Ga2AgLiS4 in I-42m / evGW0@r²SCAN / computed direct band gap 3.037 eV
RbTcF6 in Fm-3m, +3% biaxial strain in the (110) plane / LDA (remark: doubtful: the average over energy may be far from the value at the Fermi level itself, and can even change the other way) / density of states N(E) averaged over approximately E_F ± 0.2 eV 2.049 states/eV per atom
NiRhHg3Mg in C2/m, at 4 GPa / optB88-vdW / average volume per atom 20.1 Å^3/atom
Ga2PbBr6 in R3 / mTASK / electron effective mass 1.17 mₑ
δ-GaSe in P63mc, -1% uniaxial strain along [11-20] / HSE06+D3(BJ) / computed direct band gap 1.970 eV [experiment: GaSe (P63mc): band gap = 3.5 eV (film, 1 layer, 77 K, scanning tunnelling spectroscopy)]
Ba2HFI2 in P-4m2 / r²SCAN / average volume per atom 29.2 Å^3/atom
GaCe3N in Pm-3m / r²SCAN (remark: doubtful) / incompressibility 57 GPa
WV2C2 in R3m / PET-OMat-S (machine-learned potential) / shear modulus (VRH average) 128.9 GPa / Young's modulus (Voigt–Reuss–Hill average) 332.2 GPa / elastic stiffness c11 454.3 GPa / elastic stiffness c12 130.8 GPa / elastic stiffness c13 192.8 GPa / elastic stiffness c33 416.9 GPa